First-principles data

tetragonal HfW$_{3}$N$_{2}$ (P4mm, tetragonal) by r²SCAN -> bulk modulus 318 GPa
orthorhombic YAu$_{2}$Zn$_{5}$ (Immm, orthorhombic) by PET-OMAD-S (machine-learned potential) -> bulk modulus 96 GPa
tetragonal LuCoC$_{2}$ (P4/nmm, tetragonal) by r²SCAN -> bulk modulus 208 GPa
triclinic C$_{6}$H$_{8}$Cl$_{4}$Hg$_{2}$N$_{2}$ (P-1, triclinic) by r2SCAN+D3(BJ) -> bulk modulus 13 GPa
monoclinic In$_{2}$GaTeSe$_{2}$ (Cm, monoclinic) by PET-OMat-S+D3(BJ) (machine-learned potential) -> bulk modulus 27 GPa
tetragonal Cs$_{2}$SiCl$_{5}$Br (I4mm, tetragonal) by PBEsol -> bulk modulus 12 GPa
tetragonal FeO$_{4}$ (I-42m, tetragonal), using the RuO$_{4}$ cell parameters by HSE06+D3 -> bulk modulus 4 GPa
face-centered cubic Li by MACE-MPA-0 (machine-learned potential) -> bulk modulus 13 GPa [experimental value: Li (bcc, Im-3m): bulk modulus 11.6 GPa (298 K)]
δ-Ni$_{2}$Al$_{3}$ (P-3m1, trigonal) by HSE06 -> bulk modulus 143 GPa
SnGeTe2 (P4/mmm) by PBEsol -> bulk modulus 52 GPa
cubic Pd$_{7}$Cu (Fm-3m, cubic) by SevenNet-0 (machine-learned potential) -> bulk modulus 165 GPa
theta-Al$_{2}$Cu (I4/mcm, tetragonal) by EAM (force field) -> bulk modulus 134 GPa [experimental value: bulk modulus 117 GPa (powder, equation of state fit)]